In experiments on Na2Ba6Cr2Ru2O17 (P63/mmc), the volume is 15.05 Å³/atom (diffraction). Calculations on 12H-Na2Ba6Cr2Ru2O17 with r²SCAN yield an average volume per atom of 15 Å3/atom.
With r²SCAN+rVV10, we obtain for Rb2MgNp2Se6 (C2/m) an average volume per atom of 32 Å3/atom.
Calculations on tetragonal Zr2PdGa (P4/mmm, No. 123) with r²SCAN yield an average volume per atom of 18 Å3/atom.
Calculations on monoclinic Rb2CdThO4 (P2/m, No. 10) with r²SCAN yield an average volume per atom of 18 Å3/atom.
With r²SCAN+rVV10, we obtain for monoclinic Rb2Er2TeS6 (C2/m, No. 12) an average volume per atom of 28 Å3/atom.
Calculations on RbKTeF6 (P3) with r²SCAN yield an average volume per atom of 17 Å3/atom.
With r²SCAN+rVV10, we obtain for rhombohedral K2BaSrI6 (R3, No. 146) an average volume per atom of 49 Å3/atom.
When KHg2 (Imma) is measured, the volume is 30.55 Å³/atom (diffraction). With r²SCAN, we obtain for orthorhombic KHg2 (Imma, No. 74) an average volume per atom of 32 Å3/atom.
With r²SCAN, we obtain for monoclinic Mn4Se2S3 (C2/m, No. 12) an average volume per atom of 19 Å3/atom.
With r²SCAN+rVV10, we obtain for rhombohedral Rb3MnSc3S8 (R-3m, No. 166) an average volume per atom of 25 Å3/atom.
With r²SCAN, we obtain for La2Cu4Zn3Ga (P-4m2) an average volume per atom of 18 Å3/atom.
Calculations on monoclinic FeCoPt3 (P2_1/m, No. 11) with r²SCAN yield an average volume per atom of 14 Å3/atom.
With r²SCAN, we obtain for rhombohedral Na4InNp3S8 (R-3m, No. 166) an average volume per atom of 23 Å3/atom.
Calculations on Y2Fe3Sn5 (C2/m) with r²SCAN yield an average volume per atom of 21 Å3/atom.
In experiments on YRu4B4 (I41/acd), the volume is 11.56 Å³/atom (diffraction). With r²SCAN, we obtain for tetragonal YRu4B4 (I4_1/acd, No. 142) an average volume per atom of 12 Å3/atom.
With r²SCAN, we obtain for trigonal EuMgZnAs2 (P3m1, No. 156) an average volume per atom of 23 Å3/atom.